Computed values

According to PET-MAD-S 1.6 (machine-learned potential), CsRbIn2Br3F3 (R3m) has a heat of formation of -2.1 eV/atom.
According to WC, the (11-20) face of CaZn2P2 (P-3m1) (8.0 Å thin film) has a conduction band minimum below the vacuum level of 2.9 eV.
At the PBE level, the point defect V_Zr^0 in ZrTiN2 (R-3m) (supercell size: 28 atoms, reference: pure elements) shows an E_form of 2.3 eV.
At the PBE level, HfTiSiGe (Pm) shows a density of states within about 0.4 eV of the Fermi energy of 0.353 states/eV per atom.
At the LDA level, the point defect S_N in delta-hafnium mononitride (1 in every 16 substituted) (remark: doubtful: it includes the strain energy of another functional's geometry) shows a ΔE_sub of 3.3 eV.
At the r2SCAN+D3(BJ) level, the point defect Se_S^0 in Hf3SSe5 (P3m1) (supercell size: 36 atoms, reference: pure elements) shows an E_form of 0.5 eV.
At the r2SCAN level, an isolated sheet of HfZrSe2Te2 (P2/m) (2L) shows a WF of 5.0 eV.
At the LDA level, a neutral Sn vacancy in CsRbSnCl6 (F-43m) (36-atom cell, from the pure elements) shows an E_form of 7.8 eV.
At the optB88-vdW level, the (11-20) surface of Ga3Al2P5 (R3m) (3.9 Å film) (remark: doubtful: it includes the strain energy of another functional's geometry) shows an E_surf of 0.8 J/m^2.
According to PBEsol, O'3-sodium nickelate has an average volume per atom of 10 Å^3/atom. When it is measured, the volume is 9.98 Å³/atom (diffraction).
According to PBE, the point defect N_C (next to 1 V) in InVC2 (P3m1) (6.25% N doping) (remark: doubtful) has a density of states within about 0.4 eV of the Fermi energy of 0.434 states/eV per atom and a degree of spin polarisation around E_F of 15.53 %.
At the PBE level, In substituting for Zn (site 2 of 3) in BeZnO2 (P3m1) (11.1% In) shows a cell length a of 2.985 Å, a length of lattice vector c of 15.20 Å, an average of the 4 shortest interatomic distances from the doping site of 2.094 Å and a per-atom volume change ΔV/V_0 of 2.155 %.